tetragonal Ba5Ca2Sr3Zn2 (I4mm), ordering with I4mm symmetry, 47% of pairs unlike | PBEsol | V/N: 45 Å³/atom
tetragonal BiNbSc (I4/mmm) | PBEsol | V/N: 22 Å³/atom
orthorhombic FeB (iron monoboride) (Cmcm) | TPSS | density of electronic states g(E) within roughly 0.2 eV on either side of the Fermi level: 0.715 states/eV per atom | mean Fermi speed: 3.004 10⁵ m/s | electron spin polarization in an energy window around EF: -44.40 % | largest on-site spin moment: 1.492 μB [observed: FeB (Pnma): ordered moment = 1.1 μB (for Fe, 4 K, magnetisation)]
Ge3Si4C5 (P3m1) | PBEsol | calculated bandgap: 0.0 eV
IrBO3 (R-3c) | HSE06 | calculated bandgap: 3.6 eV
hexagonal Co3Ir3W2 (P-6m2) | r2SCAN (remark: doubtful: it includes the strain energy of another functional's geometry) | formation enthalpy: -0.2 eV/atom
monoclinic Mg4SeTe4Zn (Cm), (001) plane strained biaxially by +0.75% | HSE06 | calculated direct gap Eg,dir: 2.852 eV | E_strained − E_unstrained: 0.611 meV atom⁻¹ | average in-plane stress (tensile positive): 0.416 GPa
tetragonal K2UO4 (potassium uranate) (I4/mmm) | r2SCAN | static dielectric constant: 12
Al5Ga3N4As4 (R3m) | PET-MAD-S 1.6 (machine-learned potential) | modulus of rigidity (Hill average): 53.89 GPa | VRH Young's modulus: 138.1 GPa | C11: 167.9 GPa | C12: 58.39 GPa | C13: 66.75 GPa | C33: 245.5 GPa
rhombohedral Ge2Pb3Sn2 (R3m) | mTASK | density of electronic states g(E) within roughly 0.4 eV on either side of the Fermi level: 0.161 states/eV per atom
C4H6Cl10Ge4 (P-1) | PET-MAD-S 1.6+D3(BJ) (machine-learned potential) (remark: without LO-TO splitting) | highest-frequency Γ mode without LO–TO splitting: 3089 1/cm
monoclinic Ge2S3Sn (P21/m) | MACE-MPA-0 (machine-learned potential) (remark: doubtful: it includes the strain energy of another functional's geometry) | formation enthalpy: -0.3 eV/atom